r²SCAN+rVV10 gives Lu2CdS4 thiospinel a shear modulus of elasticity of 25 GPa and a Young modulus of 68 GPa.
r²SCAN+U gives monoclinic MoSiO4 [Cc] a shear modulus of elasticity of 99 GPa and a Young modulus of 256 GPa.
r²SCAN+rVV10 gives rhombohedral strontium yttrium oxide (Sr7Y2O10) [R-3m] a shear modulus of elasticity of 58 GPa and a Young modulus of 148 GPa.
r²SCAN+rVV10 predicts that Sr3As4 [Fdd2] has a shear modulus of elasticity of 26 GPa and a Young modulus of 65 GPa.
r2SCAN meta-GGA gives monoclinic Ca2TaNbO4F2 [Pm] a shear modulus of elasticity of 71 GPa and a Young modulus of 182 GPa.
r²SCAN+rVV10 gives HgAl2SiAs4 [I-4] a shear modulus of elasticity of 39 GPa and a Young modulus of 100 GPa.
r2SCAN meta-GGA predicts that monoclinic Cd2ZnInGaAs2Se2S [Cm] has a shear modulus of elasticity of 26 GPa and a Young modulus of 67 GPa.
Measurements on HfO2 (P21/c) find a shear modulus of 109.2 GPa (powder, sonic resonance at room temperature) and a Young's modulus of 283.6 GPa (powder, sonic resonance at room temperature). r2SCAN meta-GGA gives cubic HfO2 a shear modulus of elasticity of 123 GPa and a Young modulus of 321 GPa.